DFT results

| Crystal | Symmetry | System | Functional | Remark | Result | experiment |
|---|---|---|---|---|---|---|
| Ga2AlAs3 | P-3m1 | - | LDA | - | formation energy -0.1 eV per atom | - |
| RbO2Cl | Cmcm | +1% biaxial strain parallel to (001), zero out-of-plane strain | r2SCAN | - | lowest optical phonon at the zone centre (negative if imaginary) 24.33 cm⁻¹; mean electronic relative permittivity 2.421; long-wavelength refractive index (mean over directions) 1.556 | - |
| Cs3K2AgSb2 | R-3m | -4.5% biaxial strain parallel to (0001), zero out-of-plane strain | HSE06 | - | lowest optical phonon at the zone centre (negative if imaginary) 42.10 cm⁻¹ | - |
| rhombohedral tungsten(IV) sulfide | - | P = 2 GPa | r2SCAN+D3(BJ) | - | volume 17 Å³ per atom | WS2 (R3m) at ambient pressure: volume = 17.74 Å³/atom (diffraction) |
| CaScCu2Ga2 | P-3m1 | - | r2SCAN | - | density of states within about 0.2 eV of the Fermi level 0.412 states/eV per atom | - |
| tungstia | P-421m | - | HSE06 | - | calculated band gap 2.5 eV | WO3 (P21/c): band gap = 2.7 eV |
| hexagonal zirconium(II) oxide | - | - | HSE06 | - | lowest optical phonon at the zone centre (negative if imaginary) 195.4 cm⁻¹ | - |
| Zr2TiNbGe2 | P-4m2 | - | PET-OMat-S (machine-learned potential) | - | shear modulus (Hill average) 42.69 GPa; Young's modulus (Hill average) 116.0 GPa; elastic constant C11 164.1 GPa; elastic constant C12 158.7 GPa; elastic constant C13 77.01 GPa; elastic constant C33 271.8 GPa | - |
| Zr3Ru2NiGa3 | P-62m | - | HSE06 | - | density of states within about 0.2 eV of the Fermi level 0.523 states/eV per atom | - |
| MgPb2SnTe4 | C2/m | P = 3 GPa | MACE-MPA-0 (machine-learned potential) | - | lowest optical phonon at the zone centre (negative if imaginary) 44.18 cm⁻¹ | - |
| Sr2ZrAlO6 | Fm-3m | - | rSCAN | doubtful: it includes the strain energy of another functional's geometry | formation energy -3.3 eV per atom | - |
| PdGeSi | I4mm | - | HSE06 | - | calculated band gap 0.0 eV | - |
| Pb4SnTe5 | R-3m | -1% biaxial strain in the (0001) plane | GFN1-xTB (tight binding) | without LO-TO splitting | highest zone-center phonon frequency 195 cm⁻¹ | - |
| Ca4Ag3AuAs4 | Imm2 | constrained to the Ca4Ag3AuP4 lattice | SevenNet-l3i5 (machine-learned potential) | - | lowest optical phonon at the zone centre (negative if imaginary) -69.53 cm⁻¹ | - |
| Zr3CN | R-3 | - | HSE06 | - | calculated band gap 0.0 eV | - |
| MgBeSn2As4 | I-4 | - | PET-OMAD-S (machine-learned potential) | without LO-TO splitting | highest zone-center phonon frequency 493 cm⁻¹ | - |
| Ta8Ni3C | P422 | - | MACE-MPA-0 (machine-learned potential) | - | lowest optical phonon at the zone centre (negative if imaginary) -65.82 cm⁻¹ | - |
| MgZnTe2 | Pmc21 | +1.2% (100) biaxial strain | r2SCAN | - | static dielectric constant 9 | - |
| FeTaF6 | Fm-3m | - | LDA | - | net magnetic moment 0.4 μB per atom | - |
| MoCo2 | Fd-3m | - | PBEsol | - | net magnetic moment 0.4 μB per atom | - |
| Ag2AlBTe4 | I-4 | - | PET-OMAD-S (machine-learned potential) | - | volume 27 Å³ per atom | - |
| Cs2KMoBr3F3 | Fmm2 | - | r2SCAN+D3(BJ)-ATM | - | volume 28 Å³ per atom | - |
| In5AlAs3P3 | P3m1 | - | PET-MAD-S 1.6 (machine-learned potential) | - | lowest optical phonon at the zone centre (negative if imaginary) 31.46 cm⁻¹ | - |
| HgSiAsH | P3m1 | - | r2SCAN+rVV10 | - | mean electron effective mass 0.25 electron masses | - |
| MgCdHg2S4 | Pm | - | DD-r2SCANH+SOC | - | calculated band gap 2.1 eV | - |
| AgNaSn2I6 | R3 | - | HSE06 | - | calculated smallest direct gap 2.423 eV | - |
| La2Y2Ge2O | I4/mmm | constrained to the La2Y2Sn2O lattice | HISS | doubtful: the average over energy may be far from the value at the Fermi level itself, and can even change the other way | density of states within about 0.2 eV of the Fermi level 0.843 states/eV per atom | - |
| Cs2Rb2MgCd3P4 | Fmm2 | - | PBEsol | doubtful | static dielectric constant 15 | - |
| alpha-quartz germanium(IV) oxide | P3121 | - | LDA | - | static dielectric constant 7 | GeO2 (P42/mnm): static permittivity = 14.5 (single crystal, in the basal plane, infrared reflectance) |
| Pt10PbGe | P-1 | - | AM05 | doubtful: it includes the strain energy of another functional's geometry | formation energy 0.0 eV per atom | - |
| Sc2ZnSiO6 | R3 | - | PBEsol | - | volume 11 Å³ per atom | - |
| Hf3TiPd2 | P4mm | - | HSE12s | without LO-TO splitting | highest zone-center phonon frequency 262 cm⁻¹ | - |